Calculated properties

At the DFT (LDA) level, TiMo2NbS8 in P3m1 ((0001) in-plane biaxial strain of -1%) shows an electronic DOS in a window of about ±0.4 eV centered on the Fermi energy of 0.306 states/eV per atom.
At the MACE-MPA-0+D3(BJ) (machine-learned potential) level, Pb2HfSnO6 in Amm2 shows an E_f of -2.21 eV per atom.
At the DFT (PBEsol) level, Fe2PBr in R-3m shows an E_f of -0.17 eV per atom.
At the B3LYP level, Ag2In2SeTe3 in C2 shows a calculated E_gap of 1.28 eV.
According to DFT (PBE), Mn3Co4 in R-3m has an electronic DOS in a window of about ±0.2 eV centered on the Fermi energy of 1.556 states/eV per atom.
According to DFT (PBEsol), MgB2TiO6 in R-3 has a volume of 9.1 Å³ per atom.
According to DFT (PBE), BiAlO3 in I4/mcm has a conduction-band effective mass of 0.23 m_e.
According to MACE-MPA-0+D3(BJ) (machine-learned potential), Zn5C2Te in P-62m (-1% biaxial strain in the (0001) plane) has a lowest Γ-point phonon frequency excluding acoustic modes (imaginary reported as negative) of 33.65 cm-1.
At the PET-MAD-S 1.6 (machine-learned potential) level, alpha-gallium oxide in R-3c (under +1.5% shear between [0001] and [1-100]) shows a strain-induced change in total energy of 0.565 meV/atom and a shear stress τ of 1.239 GPa.
At the DFT (LDA) level, Ge2Fe2O5 in P-3m1 (remark: doubtful: it includes the strain energy of another functional's geometry) shows an E_f of -1.14 eV per atom.
According to SevenNet-0 (machine-learned potential), AlGaN2 in P3m1 (uniaxial strain ∥ [1-100]: -1.5%) has a strain-induced change in total energy of 2.080 meV/atom and a uniaxial stress (tension positive) of -3.952 GPa.
At the PET-OMat-S (machine-learned potential) level, lithium phosphide (Li3P) in P6/mmm shows a volume of 19.7 Å³ per atom. Measurements on Li3P (P63/mmc) find a volume of 14.63 Å³/atom (167 K, diffraction).